DFT results

When a neutral Ga monovacancy (V_Ga) in chalcopyrite CuGaSe₂ in I4̄2d (32-atom cell, from the pure elements) is calculated with PET-MAD-S 1.6+D3(BJ) (machine-learned potential), the defect formation enthalpy ΔH_f is 2.54 eV.
We ran LDA on the (100) surface plane of InGaTe₅ in I4̄ (11.9 Å film) (remark: doubtful: it includes the strain energy of another functional's geometry) and found that its surface formation energy is 0.32 J/m^2.
When Se at the I position (Se_I) (site 2 of 2) in ordered RuBr₁.₅I₁.₅ in Amm2 (1 in 12) is calculated with PBE+D3(BJ), the length of lattice vector a is 5.978 Å, the b lattice parameter is 11.48 Å, the cell length c is 6.614 Å, the mean distance between the dopant and its 2 nearest neighbours is 2.346 Å and the ΔV_atom/V_atom is -0.826 %.
When Al₂CO in P6̄m2 is calculated with MACE-MPA-0 (machine-learned potential), the E_form is -1.30 eV atom⁻¹.
We ran PBEsol on MgCr₂O₄ in I4₁/amd and found that its largest local magnetic moment (spin contribution) is 2.298 μ_B. Experiment gives it an ordered moment of 2.08 μB (for Cr, neutron diffraction).
When AlGa₂As₃ in Cmc2₁ is calculated with LDA, the calculated bandgap energy is 0.83 eV.
When TaSbO₄F₂ in I4̄2m is calculated with PBEsol, the calculated density is 5.648 g/cc, the average nearest-neighbor distance is 1.936 Å, the length of lattice vector a is 5.576 Å, the cell length c is 15.31 Å, the mean nearest-neighbour (NN) distance of tantalum for a coordination number of 6 is 1.948 Å and the mean nearest-neighbour (NN) distance of antimony for a coordination number of 6 is 1.956 Å.
We ran PBEsol on ScInF₆ in R3̄ and found that its length of lattice vector a is 5.632 Å, its cell length c is 14.14 Å, its calculated density is 3.510 g/cc, its average nearest-neighbor distance is 2.017 Å and its minimum nearest-neighbour distance is 2.009 Å.
We ran rev-vdW-DF2 on a 2D form of NbW₃S₄Se₄ in Cm (1 layer) and found that its work function Φ is 5.71 eV.
We ran PBEsol on the (100) surface plane of TiIrSi₂ in Pmn2₁ (3.9 Å film) and found that its average nearest-neighbor distance is 2.438 Å, its distance between the top and bottom atomic planes of the slab is 2.314 Å and its minimum nearest-neighbour distance is 2.406 Å.
When a neutral S monovacancy (V_S) (next to 3 Cr) in MoCrS₄ in P6̄m2 (24-atom cell, from the pure elements) is calculated with LDA (remark: doubtful: it includes the strain energy of another functional's geometry), the defect formation enthalpy ΔH_f is 2.81 eV.
When the (112̄0) surface plane of In₃PAsSb in P3m1 (8.7 Å film) is calculated with HSE03, the electron affinity χ is 3.77 eV.
When the (11-20) surface of TiAl in P-6m2 (7.1 Å film) is calculated with PBEsol, the surface formation energy is 1.70 J/m^2.
When the (112̄0) surface plane of ordered Sc₀.₇₅Al₀.₂₅N in R3̄m (7.8 Å film) is calculated with PBEsol (remark: doubtful: the gap is so narrow that the bands may be crossed or inverted), the calculated smallest valence-to-conduction band gap at the same k-point is 0.226 eV.
We ran PBEsol on a neutral interstitial Li atom (Liᵢ) in In₂O₃ in Pbcn (40-atom cell, O-rich) and found that its defect formation enthalpy ΔH_f is -0.02 eV.
We ran rev-vdW-DF2 on MnOF in Pnma and found that its volume is 11.4 Å^3/atom.
We ran AM05 on face-centered cubic Co and found that its magnetization M is 1.62 μB per atom. In the lab, it shows a saturation moment per atom of 1.7 μB (fcc, approximate value).
We ran PBEsol on Be₄TiV in F4̄3m and found that its density of states N(E) averaged over approximately E_F ± 0.4 eV is 0.647 states/eV per atom, its spin polarization around the Fermi energy is -34.53 %, its G_H is 106.6 GPa, its Hill Young's modulus E_H is 255.4 GPa, its elastic stiffness c11 is 282.9 GPa and its elastic stiffness c12 is 69.61 GPa.
When Sn₃C₅ in P4̄3m is calculated with PBEsol, the calculated bandgap energy is 0.00 eV.
We ran HSEsol on the (010) surface plane of ordered Al₀.₂₅Ga₀.₇₅N in Cm (6.3 Å film) and found that its calculated bandgap energy is 3.31 eV. As measured, Al0.25Ga0.75N (alloy, P63mc) has a band gap of 3.95 eV (film, 106 nm, 300 K, spectroscopic ellipsometry).
When the (11-20) surface of anti-CdCl2-type Cs2O in R-3m (8.2 Å film) is calculated with SCAN, the electron affinity χ is 1.02 eV. Experiment gives Cs2O (R-3m) an electron affinity of 0.6 eV (n-type).
When ZnSn₃Te₄ in Pm3̄m is calculated with PBEsol, the bulk modulus B is 50 GPa.
When the (001) surface plane of CoWP in Pnma (6.7 Å film) is calculated with PBE, the density of states N(E) averaged over approximately E_F ± 0.2 eV is 0.700 states/eV per atom.
We ran PBEsol on AlBN₂ in Cm and found that its calculated density is 3.425 g/cc, its average nearest-neighbor distance is 1.655 Å, its length of lattice vector a is 4.947 Å, its b lattice parameter is 8.535 Å, its cell length c is 4.533 Å and its angle between the a and c axes of the conventional cell is 90.06 deg.